In$_3$Ni$_2$ [P$\bar{3}$m1]; GGA-PBE; crystallographic density D$_x$: 8.393 g/cm3; average nearest-neighbour interatomic distance: 2.656 angstrom; length of lattice vector a: 4.438 angstrom; length of lattice vector c: 5.357 angstrom; mean radius of the first coordination shell around the indium site: 2.882 angstrom; vs experimental value: a = 4.387, c = 5.295 Å (diffraction)
potassium strontium vanadate [Pnma], -1.5% biaxial strain in the (100) plane; PET-OMAD-S (machine-learned potential); mean atomic volume: 15 Å^3/atom; vs experimental value: unstrained KSrVO4 (Pnma): volume = 15.30 Å³/atom (diffraction)
Ti$_3$N$_2$O$_3$ [Cmc2$_1$], +1.6% biaxial strain in the (001) plane; AM05; m$_e$*: 1.51 m_e
HfRuP [P$\bar{6}$2m]; MACE-MPA-0 (machine-learned potential); mean atomic volume: 15 Å^3/atom
Sc$_2$InN$_3$ [P$\bar{3}$m1], +2% biaxial strain in the (10-10) plane; GGA-PBEsol; reciprocal of the direction-averaged inverse hole effective mass: 0.419 m_e; strain energy: 11.86 meV atom⁻¹; mean in-plane stress (negative in compression): 7.873 GPa
YPtGa3 [I-4m2]; PW91; computed band gap E$_g$: 0.0 eV
L10 CoPd; r2SCAN meta-GGA; mean density of states in a window of roughly ±0.2 eV centred on E$_F$: 0.778 states/eV per atom; average band velocity magnitude at E$_F$: 4.396 10⁵ m/s; spin polarization near the Fermi level: -67.38 %; maximum atom-resolved spin moment: 2.117 μ_B; vs experimental value: CoPd (phase not stated): ordered moment = 2 μB (for Co, neutron diffraction)
AlBNP [P3m1]; r2SCAN meta-GGA; crystallographic density D$_x$: 3.001 g/cm3; average nearest-neighbour interatomic distance: 1.772 angstrom; length of lattice vector a: 3.157 angstrom; length of lattice vector c: 5.305 angstrom; mean distance between the phosphorus site and the 3 closest atoms: 1.973 angstrom
PdNi [Pm$\bar{3}$m]; GGA-PBEsol; formation energy: 0.1 eV atom⁻¹
HfMoSi$_2$ [Pmm2]; SevenNet-l3i5 (machine-learned potential) (remark: doubtful: it relaxed to a cell whose proportions differ from the given one's by over 8%); incompressibility: 142 GPa
MgPbO$_3$ [Pnma], at 5 GPa; PET-OMAD-S+D3(BJ) (machine-learned potential); H − H(R3c): 106.1 meV atom⁻¹
InAlSb2 [P3m1]; GGA-PBEsol; mean atomic volume: 32 Å^3/atom
WMoO$_4$ [Cm], at 2 GPa; PBE+D3(BJ); length of lattice vector a: 9.835 angstrom; lattice parameter b: 2.818 angstrom; length of lattice vector c: 4.881 angstrom; crystallographic density D$_x$: 8.559 g/cm3; average nearest-neighbour interatomic distance: 2.032 angstrom; shortest Mo nearest-neighbour distance: 2.041 angstrom
L10 NiFe, started as Cmmm; GGA-PBE; formation energy: -0.1 eV atom⁻¹
silica [Imma]; Tersoff (force field); mean atomic volume: 20 Å^3/atom; vs experimental value: SiO2 (P3121): volume = 12.56 Å³/atom (diffraction)
TaTi$_3$Si$_4$ [Pmmm], +1.6% biaxial strain in the (001) plane; PET-OMAD-S (machine-learned potential); strain energy: 4.197 meV atom⁻¹; mean in-plane stress (negative in compression): 2.775 GPa
AuCuBr2 [P-4m2]; PBE+D3(BJ); crystallographic density D$_x$: 7.559 g/cm3; average nearest-neighbour interatomic distance: 2.700 angstrom; length of lattice vector a: 3.851 angstrom; length of lattice vector c: 6.227 angstrom; mean distance between the gold site and the 8 closest atoms: 2.711 angstrom
KInH$_2$O$_2$ [Amm2]; rev-vdW-DF2; length of lattice vector a: 3.929 angstrom; lattice parameter b: 3.984 angstrom; length of lattice vector c: 11.62 angstrom; crystallographic density D$_x$: 3.430 g/cm3; average nearest-neighbour interatomic distance: 1.439 angstrom
TiHfCN [P4/mmm], +2% biaxial strain in the (001) plane, other dimensions held; GGA-PBEsol; mean density of states in a window of roughly ±0.2 eV centred on E$_F$: 0.293 states/eV per atom; average band velocity magnitude at E$_F$: 6.690 10⁵ m/s; strain energy: 18.47 meV atom⁻¹; mean in-plane stress (negative in compression): 13.13 GPa
nickel germanide [P6$_3$/mmc]; DFT-LDA; mean density of states in a window of roughly ±0.2 eV centred on E$_F$: 0.450 states/eV per atom; average band velocity magnitude at E$_F$: 7.386 10⁵ m/s; relative total energy (Pnma phase taken as zero): 32.51 meV atom⁻¹
Zr$_3$Si$_5$C$_8$ [P3m1], +1% uniaxial strain along [0001]; SevenNet-l3i5 (machine-learned potential); strain energy: 0.938 meV atom⁻¹; σ (uniaxial, tension positive): 2.337 GPa
strontium hafnate [P4/mbm], -1.5% uniaxial strain along [110]; r2SCAN meta-GGA; length of lattice vector a: 5.700 angstrom; length of lattice vector c: 4.152 angstrom; crystallographic density D$_x$: 7.733 g/cm3; average nearest-neighbour interatomic distance: 2.171 angstrom; shortest Sr nearest-neighbour distance: 2.618 angstrom; distance from Sr to its farthest first-shell neighbor: 2.850 angstrom; vs experimental value: unstrained SrHfO3 (orthorhombic perovskite, Pnma): density = 7.6 g/cm³
InGaN$_2$ [Pmn2$_1$], +2% uniaxial strain along [010]; GFN1-xTB (tight binding); strain energy: 2.060 meV atom⁻¹; σ (uniaxial, tension positive): 2.203 GPa
GeSc$_2$Te$_4$, free-standing 2D crystal, +2.4% uniaxial strain along a shortest lattice vector, other dimensions held; GGA-PBEsol; valence band maximum below the vacuum level: 5.4 eV